{"compound": "As2 Ga1 In1 O1 Rb2", "space_group": "Cm", "method": "DFT-PBEsol", "volume [Å³/atom]": 25.6}
{"compound": "Cd1 Pb4 S5", "space_group": "Immm", "system": "(010) surface, 11.7 Å film", "method": "r2SCAN+SOC", "remark": "doubtful: it includes the strain energy of another functional's geometry", "surface energy [J/m2]": 0.15}
{"compound": "clinopyroxene LiFeSi2O6", "space_group": "C2/c", "method": "DFT-HSE06", "remark": "not the ground state", "volume [Å³/atom]": 10.5, "lab value": "volume 10.42 Å³/atom (298 K, diffraction)"}
{"compound": "orthorhombic RuB2", "system": "(100) surface, 14.3 Å film", "method": "DFT-PBEsol", "work function [eV]": 5.10}
{"compound": "Ag2 As1 Se3", "space_group": "Imm2", "system": "(100) surface, 9.1 Å film", "method": "DFT-HSE06", "ionization energy [eV]": 5.89}
{"compound": "Ge6 Ta1 Ti2", "space_group": "C222", "system": "(001) surface, 20.2 Å film", "method": "DFT-PBEsol", "density of states within about 0.2 eV of the Fermi level [states/eV per atom]": 0.543}
{"compound": "Ni31Si12", "space_group": "P321", "system": "neutral Si vacancy (site 5 of 5), 43-atom cell", "method": "DFT-r2SCAN", "density of states within about 0.4 eV of the Fermi level [states/eV per atom]": 0.721}
{"compound": "Al4 Ga2 In1 P7", "space_group": "Imm2", "system": "neutral Ga antisite on the P site (site 2 of 7), 28-atom cell", "method": "DFT-HSE06", "remark": "doubtful: a hybrid seldom loses a moment, so this one has probably kept a false state from its start", "calculated widest gap near the Fermi level [eV]": 0.913, "calculated gap between filled and empty levels [eV]": 0.000, "net spin moment of the cell [μB]": 0.000, "largest spin moment on one atom [μB]": 0.000}
{"compound": "Heusler Co2MnGa", "space_group": "Fm-3m", "method": "rVV10", "density of states within about 0.4 eV of the Fermi level [states/eV per atom]": 0.737, "spin polarisation near the Fermi level [%]": 54.34, "largest spin moment on one atom [μB]": 2.632, "lab value": "ordered moment 3 μB (L21, for Mn)"}
{"compound": "Al2 Cu1 Mo5", "space_group": "P-4m2", "system": "neutral Al antisite on the Mo site (next to 4 Al, 2 Cu and 8 Mo), 32-atom cell, from the pure elements", "method": "MACE-MPA-0 (machine-learned potential)", "defect formation energy [eV]": -0.33}
{"compound": "C1 N4 Nb1 W4", "space_group": "P3m1", "system": "As substituting for N (site 2 of 4), 1 in 16", "method": "optPBE-vdW", "density of states within about 0.4 eV of the Fermi level [states/eV per atom]": 0.306}
{"compound": "ZrTaC2", "space_group": "C2/m", "system": "neutral Ta vacancy, 32-atom cell, from the pure elements", "method": "DFT-r2SCAN", "remark": "doubtful: it includes the strain energy of another functional's geometry", "defect formation energy [eV]": 6.06}
{"compound": "B1 O3 Sb1", "space_group": "P-1", "method": "rVV10", "hole mass (harmonic mean over directions) [m_e]": 1.429}
{"compound": "Heusler MnPd2In", "system": "Mg substituting for Mn, 1 in 8", "method": "PBEsol+DMFT", "largest lasting moment of a d shell in the paramagnet [μB]": 4.037, "largest instantaneous moment of a d shell [μB]": 4.114}
{"compound": "Nb2WMo3", "space_group": "Cmmm", "system": "(010) surface, 13.5 Å film", "method": "DFT-PBEsol", "surface energy [J/m2]": 3.06}
{"compound": "Ag1 Cs1 O1", "space_group": "I4/mmm", "system": "neutral O interstitial, 36-atom cell", "method": "DFT-HSE06", "calculated gap between filled and empty levels [eV]": 1.495}